Formula  Symmetry  Case  Method  Remark  Result  experimental value
magnesium selenate  I-4, No. 82  -  revTPSS  -  volume 19.1 Å³ per atom  -
ordered W0.75Mo0.25S0.5Se1.5  P3m1, No. 156  -  HSE06+D3(BJ)  -  volume 18.3 Å³ per atom  -
hexagonal gallium phosphide  -  +1.6% uniaxial strain along [11-20]  DFT-LDA  -  volume 20.2 Å³ per atom  unstrained GaP (F-43m): volume 20.24 Å³/atom (diffraction)
LaH2Br  R-3m  -  r²SCAN+D3(BJ)  -  hole effective mass (harmonic mean over directions) 0.570 m_e  -
Co2ZnSi  Cmmm, No. 65  -  rMS-RPBEl  -  mean density of states in a window of roughly ±0.4 eV centred on EF 0.487 states/eV per atom  -
LuHfZr2N  P4/mmm  -  r²SCAN  -  volume 19.3 Å³ per atom  -
B3N2P  Imm2, No. 44  -  PET-MAD-S 1.6 (machine-learned potential)  -  volume 7.7 Å³ per atom  -
α-silver aluminate  -  at 12 GPa  r²SCAN  doubtful: two programs disagree under PBEsol  linear expansion coefficient α∥c at 300 K -0.920 ppm/°C  -